Calculated properties

DFT (LDA) gives HfVN2 (P-6m2) (+2.4% biaxial strain in the (0001) plane) an average volume per atom of 10.0 Å^3/atom.
HSE06@PBE gives a free-standing 2D crystal of HgCl2 (mercuric chloride) a calculated direct band gap of 3.818 eV.
DFT (PBE) predicts that Be2ScN2Cl (P-6m2) has an elastic stiffness c11 of 203.4 GPa, an elastic stiffness c12 of 207.2 GPa, an elastic stiffness c13 of 14.53 GPa, an elastic stiffness c33 of 426.9 GPa and an elastic stiffness c44 of 49.56 GPa.
DFT (PBE) gives Li4ScNbN4 (P2/m) (-3% uniaxial strain along [100]) a directionally averaged hole effective mass (harmonic mean) of 0.463 mₑ.
GFN1-xTB (tight binding) predicts that Ge11Si (P3m1) has an elastic stiffness c44 of 30.57 GPa, a Hill-averaged Poisson ratio of 0.294, an estimated Vickers hardness (empirical correlation) of 4.999 GPa, a polycrystalline longitudinal elastic wave velocity vl of 4.892 km/s, a vt (polycrystal) of 2.644 km/s and a Debye temperature derived from elastic moduli of 303.9 K.
DFT (LDA) predicts that Ga2AlN3 (C2/c) (on the lattice of Sc2AlN3) has an average electron effective mass of 0.23 mₑ.
GFN1-xTB (tight binding) gives VN (vanadium nitride) (P4/nmm) (at 8 GPa) (remark: doubtful) an average volume per atom of 7.9 Å^3/atom. Measurements on VN (Fm-3m) at ambient pressure find a volume of 8.82 Å³/atom (293 K, diffraction).
DFT (PBE) gives Si3As4 (P63/m) a ρ of 3.568 g cm⁻³, a ⟨dNN⟩ of 2.407 Å, a cell parameter a of 10.23 Å, a cell length c of 3.946 Å and an average distance from the As site to its 3 nearest neighbors of 2.419 Å.
WC gives cubic gallium nitride a directionally averaged hole effective mass (harmonic mean) of 0.349 mₑ. When GaN (wurtzite, P63mc) is measured, the hole mass is 0.8 m_e.
optB88-vdW gives IrPdNiSi6 (Imm2) a ΔHf of -0.25 eV per atom.
DFT (PBEsol) gives a free-standing 2D crystal of ZrPtSe3Te (remark: doubtful) a work function φ of 4.57 eV.
DFT (PBE) predicts that Cu6SeS5 (P3m1) (+3% shear strain between [0001] and [1-100]) has a near-Fermi-level density of states (DOS, window half-width ≈ 0.4 eV) of 0.310 states/eV per atom.
DFT (PBEsol) predicts that a sheet of Sn2GeS6 (on the lattice of Sn2GeSe6) has an electron affinity of 5.70 eV.
DFT (PBE) gives ZnGeN2 (R3m) (remark: without LO-TO splitting) a highest Γ-point phonon frequency of 741 cm-1. As measured, ZnGeN2 (Pna21) has a highest zone-centre phonon of 785.9 cm⁻¹ (single crystal, polarized micro-Raman).
r2SCAN+rVV10 predicts that Nb2O5 (niobium pentoxide) (Pmmn) (+2% uniaxial strain along [001]) has an average volume per atom of 14.1 Å^3/atom. In experiments on unstrained Nb2O5 (C2/c), the volume is 11.91 Å³/atom (diffraction).
DFT (PBEsol) predicts that WGe (P-6m2) (remark: without LO-TO splitting) has a highest Γ-point phonon frequency of 285 cm-1.